Calculated properties

formula; symmetry; system; method; computed energy gap [eV]; experiment
Pb2Mg4I11Br; Pm; -; HSE06@PBE; 3.0; -
epsilon-Cu3Sn; Pmmn; (100) surface, 8.5 Å film; DFT (LDA); 0.0; bulk Cu3Sn (Cmcm): band gap = 0 eV (metallic, no gap)
chalcopyrite CuAlS2; I-42d; -; HSEsol; 2.9; band gap = 3.49 eV (chalcopyrite)
N-phase NaNbO3; -; -; GLLB-SC; 5.1; NaNbO3 (perovskite, Pbcm): band gap = 3.3 eV
Mo2S2SeTe; Cm; -; GLLB-SC; 0.9; -
Ca2Y2CAs2 (11-20); P-6m2; thickness t = 6.2 Å; DFT-PBEsol; 0.0; -
MnFePdNi intermetallic; Pmm2; (110)-oriented surface, thickness t = 8.5 Å; DFT (LDA); 0.0; -
body-centered tetragonal ZnO (100); -; thickness t = 5.5 Å; HSE06@PBE; 3.2; bulk ZnO (P63mc): band gap = 3.37 eV (powder, 10 K, photoluminescence)
Sn4PbGeTe6; C2/m; -; DFT-PBE; 0.2; -
tantalum oxide (Ta2O5); Pmmn; (010)-oriented surface, thickness t = 6.5 Å; HSE06@PBE; 3.8; bulk Ta2O5 (phase not stated): band gap = 3.9 eV
sodium gallium telluride (NaGaTe2); I4/mcm; (101)-oriented surface, thickness t = 10.4 Å; HSE06@PBE; 1.5; -
NaTaN2; R-3m; (11-20) surface, 9.3 Å film; HSE06@PBE; 2.6; -
Ti3CN2; I4/mmm; (001) surface, 19.1 Å film; DFT (LDA); 0.0; -
barium molybdenum sulfide (BaMoS4); I41/a; (001)-oriented surface, thickness t = 16.2 Å; HSE06@PBE; 2.2; -
BiSbO4; Cmmm; -; DFT-r2SCAN; 1.2; -
bcc Sr (110); -; thickness t = 9.9 Å; DFT (LDA); 0.0; bulk Sr (Fm-3m): band gap = 0 eV (a metal, no gap)
zincblende AlP; F-43m; -; GW (G0W0@PBEsol); 2.2; band gap = 2.42 eV (zincblende, 300 K, indirect)
cadmium zinc oxide (CdZnO2); P3m1; (11-20)-oriented surface, thickness t = 6.9 Å; DFT-HSE06; 2.2; -
Al2PAs; R3m; (11-20) surface, 15.8 Å film; HSE06@PBE; 1.7; -
tungsten molybdenum selenide (WMoSe4); Pmmn; freestanding sheet, layer number N = 1; PBE+D3(BJ); 1.5; Mo0.5W0.5Se2 (monolayer, P63/mmc): optical gap = 1.63 eV (monolayer, 12 K, photoluminescence)
Cu (111); -; thickness t = 22.6 Å; BLYP; 0.0; bulk Cu (Fm-3m): band gap = 0 eV (a metal, no gap)
t-Te (0001); -; thickness t = 9.9 Å; PBEsol+D3; 0.0; bulk Te (trigonal, P3121): band gap = 0.32 eV (quoted from earlier literature)
rubidium potassium sodium sulfide (Rb2KNaS6); Cm; -; HSE06@PBE; 2.4; -
Ru3Ag intermetallic; P4/mmm; -; DFT-PBEsol; 0.0; -
Cs2SiF6 (110); Fm-3m; thickness t = 6.3 Å; HSE06@PBE; 8.4; -
barium palladium oxide (Ba2PdO3); -; thin (100)-oriented layer, roughly 10 Å in thickness, outermost Ba sites occupied by Sr; DFT-r2SCAN; 0.0; -
Sc3InN4; I4/mmm; (100) surface, 4.5 Å film; HSE03; 2.0; -
anti-Ruddlesden-Popper Sr4Sb2O; I4/mmm; (100) surface, 4.9 Å film; PBE+D4; 0.9; -
magnesium zinc fluoride (MgZnF4); P-421m; (100)-oriented surface, thickness t = 9.5 Å; HSE06@PBE; 6.9; -
potassium iodide (KI); Pm-3m; (110)-oriented surface, thickness t = 9.2 Å; PBE0@PBE; 4.6; bulk KI (phase not stated): band gap = 6.5 eV (77 K)
Ti2SnGeO8; Immm; -; DFT-PBEsol; 1.5; -
GaBP2 (100); P-4m2; thickness t = 5.3 Å; r2SCAN+rVV10; 0.0; -